First-principles data

Hf₂PdN (space group Cmcm); GGA-PBEsol (remark: without LO-TO splitting); highest Γ-point phonon frequency 545 1/cm
GaAl₅N₅Sb (space group P3m1), +2.25% biaxial strain in the (0001) plane, other dimensions held; BEEF-vdW; theoretical energy band gap 0.0 eV
HgGaBr₄ (space group P1̄); TASK; directionally averaged hole effective mass (harmonic mean) 1.800 mₑ
TiRu₇ (space group Fm3̄m); r²SCAN; formation enthalpy -0.1 eV/atom
HfTiS₃Se (space group Cm), +1.8% shear strain between [001] and [010]; evGW@r²SCAN; theoretical minimum direct band gap 1.399 eV
TiSi2-type RuAl₂; HSE12; theoretical minimum direct band gap 1.921 eV
C₅H₈N₄O₄ (space group Cc), at 4 GPa; r²SCAN+D4; directionally averaged hole effective mass (harmonic mean) 2.536 mₑ
C4H9NO4S (space group Pc); RS-DDH; theoretical minimum direct band gap 7.840 eV
YCrPd₆ (space group P4/mmm); r²SCAN (remark: not the ground state); formation enthalpy -0.5 eV/atom
In₂S₂Se (space group R3̄m); r²SCAN+D4; formation enthalpy -0.7 eV/atom
MoPt₃ (space group Pm3̄m); GGA-PBEsol; DOS within ~0.2 eV of E_F 1.129 states/eV per atom; average band velocity magnitude at E_F 3.011 10⁵ m/s; spin polarization near E_F 14.73 %; largest on-site spin moment 1.219 μ_B
L10 AuCu (space group P4/mmm); HSE (remark: doubtful); average band velocity magnitude at E_F 11.04 10⁵ m/s
CoPt₄Fe₃ (space group I4/mmm); GGA-PBEsol (remark: not the ground state; doubtful); G_Hill 114.2 GPa; Young's modulus E in the Hill approximation 295.8 GPa; maximum zone-centre vibrational frequency of the computational cell 270.6 1/cm; ν_H 0.294; v_L (polycrystal) 4.996 km s⁻¹; transverse wave speed c_T in a polycrystalline solid 2.696 km s⁻¹
B-Ta2O5 (space group C2/c), +2% biaxial strain in the (100) plane; HSE; a 12.69 Å; lattice parameter b 4.971 Å; lattice parameter c 5.650 Å; density 8.467 g/cc; avg. NN distance r_NN 1.886 Å; shortest O nearest-neighbour distance 1.826 Å [lab value: Ta2O5 (C2/c): a = 12.785, b = 4.854, c = 5.528 Å (X-ray powder diffraction, on the paper's own axes); unstrained Ta2O5 (β, orthorhombic): density 8.18 g/cm³]
YbSb₂O₄I (space group P4/mmm); HSE (remark: 4f levels left out); theoretical energy band gap 0.0 eV
CsRb₂BiO₄ (space group I4̄2m); HSE; formation enthalpy -1.2 eV/atom